| compound | symmetry | system | functional | remark | result | expt. |
|---|---|---|---|---|---|---|
| trigonal ZnMgSe2 | P3m1 | - | mBJ | - | directionally averaged hole effective mass (harmonic mean) 0.544 m_0 | - |
| cubic Na2Te | Fm-3m | - | PBEsol+D3 | - | directionally averaged hole effective mass (harmonic mean) 0.624 m_0 | - |
| rhombohedral InBPSb | R3m | biaxial ε_∥ = +3%, (0001) plane | vdW-DF-C09 | - | directionally averaged hole effective mass (harmonic mean) 0.113 m_0; energy relative to the unstrained structure 18.60 meV/atom; mean in-plane normal stress in the tension-positive convention 4.285 GPa | - |
| cuprite Cu2O | - | at 16 GPa | DFT-LDA | - | directionally averaged hole effective mass (harmonic mean) 0.243 m_0 | Cu2O (Pn-3m) at ambient pressure: hole mass 0.7 m_e |
| tetragonal GaAl2N3 | I4/mmm | - | r2SCAN meta-GGA | - | directionally averaged hole effective mass (harmonic mean) 0.728 m_0 | - |
| tetragonal NaCsS | P4/nmm | - | r2SCAN meta-GGA | - | directionally averaged hole effective mass (harmonic mean) 1.312 m_0 | - |
| tetragonal Al3AsSb2 | I-4m2 | - | r²SCAN+D3(BJ) | - | directionally averaged hole effective mass (harmonic mean) 0.216 m_0 | - |
| rock-salt BaSe | Fm-3m | - | DFT (PBE) | - | directionally averaged hole effective mass (harmonic mean) 0.491 m_0; G_VRH 21.18 GPa; modulus of elasticity (Hill average) 53.10 GPa; C11 79.89 GPa; C12 13.92 GPa; C44 15.62 GPa | - |
| tetragonal BGa2AlN4 | P-42m | - | DFT (PBEsol) | - | directionally averaged hole effective mass (harmonic mean) 0.607 m_0; G_VRH 140.7 GPa; modulus of elasticity (Hill average) 349.7 GPa; C11 357.1 GPa; C12 160.6 GPa | - |
| cubic NiHfGe | F-43m | biaxial ε_∥ = -2.4%, (001) plane | WC | - | directionally averaged hole effective mass (harmonic mean) 0.521 m_0; energy relative to the unstrained structure 18.63 meV/atom; mean in-plane normal stress in the tension-positive convention -7.747 GPa | - |
| rhombohedral NaNCO | R3m | biaxial ε_∥ = -1.5%, (0001) plane | DFT (PBEsol) | - | directionally averaged hole effective mass (harmonic mean) 2.370 m_0; energy relative to the unstrained structure 1.102 meV/atom; mean in-plane normal stress in the tension-positive convention -0.623 GPa | - |
| rock-salt RbI | Fm-3m | at 4 GPa | GLLB-SC | - | directionally averaged hole effective mass (harmonic mean) 0.889 m_0 | - |
| HfPdSi | F-43m | - | r2SCAN meta-GGA | - | directionally averaged hole effective mass (harmonic mean) 0.473 m_0; G_VRH 66.58 GPa; modulus of elasticity (Hill average) 175.3 GPa; C11 218.2 GPa; C12 129.2 GPa | - |
| wurtzite ZnS | P63mc | - | DFT (PBEsol) | - | directionally averaged hole effective mass (harmonic mean) 0.426 m_0; G_VRH 33.87 GPa; modulus of elasticity (Hill average) 88.98 GPa; C11 127.0 GPa; C12 60.68 GPa | hole mass 0.49 m_e (in the basal plane, top), shear modulus 33.3 GPa (single crystal), Young's modulus 87.3 GPa (single crystal), C11 131.2 GPa, C12 60 GPa (wurtzite (2H), single crystal, 298 K) |
| zinc-blende InP | F-43m | -2.25% uniaxial strain along [001], other dimensions held | PBE+D3 | - | directionally averaged hole effective mass (harmonic mean) 0.132 m_0; energy relative to the unstrained structure 3.651 meV/atom; longitudinal stress in uniaxial tension (+) or compression (−) -2.023 GPa | unstrained InP (F-43m): hole mass 0.64 m_e |
| MgBeSe2 | P3m1 | - | DFT (PBEsol) | - | directionally averaged hole effective mass (harmonic mean) 0.529 m_0; G_VRH 23.09 GPa; modulus of elasticity (Hill average) 61.19 GPa; C11 88.41 GPa; C12 39.37 GPa | - |
| cubic ZnMg3Li4As4 | P-43m | - | DFT (PBEsol) | - | directionally averaged hole effective mass (harmonic mean) 0.229 m_0; G_VRH 38.39 GPa; modulus of elasticity (Hill average) 92.18 GPa; maximum zone-centre phonon frequency ω_max of the modelled cell 402.5 1/cm; LiZnAs–LiMgAs mixing energy (F-43m endmembers as reference) 12.14 meV/atom; Poisson's ratio from the Hill-averaged bulk and shear moduli 0.201 | - |
| cubic PtHfSi | F-43m | biaxial ε_∥ = -1.2%, (001) plane | GLLB-SC | - | directionally averaged hole effective mass (harmonic mean) 0.421 m_0 | - |
| CdCl2-type CdBr2 | - | uniaxial strain ∥ [11-20]: +4.5%, transverse dimensions constant | DFT-LDA | doubtful | directionally averaged hole effective mass (harmonic mean) 1.140 m_0 | - |
| cubic K2CsP | Fm-3m | - | DFT-LDA | doubtful | directionally averaged hole effective mass (harmonic mean) 0.822 m_0 | - |
| layered CoLiO2 | R-3m | - | DFT (PBEsol) | - | directionally averaged hole effective mass (harmonic mean) 3.769 m_0 | - |
| tetragonal Al2PAs | P-4m2 | - | DFT (PBE) | - | directionally averaged hole effective mass (harmonic mean) 0.281 m_0 | - |
| CsBiSe2 | R-3m | on the lattice of TlBiSe2 | DFT-LDA | - | directionally averaged hole effective mass (harmonic mean) 0.510 m_0 | - |
| trigonal GaB2N2P | P3m1 | - | DFT (PBEsol) | - | directionally averaged hole effective mass (harmonic mean) 0.372 m_0 | - |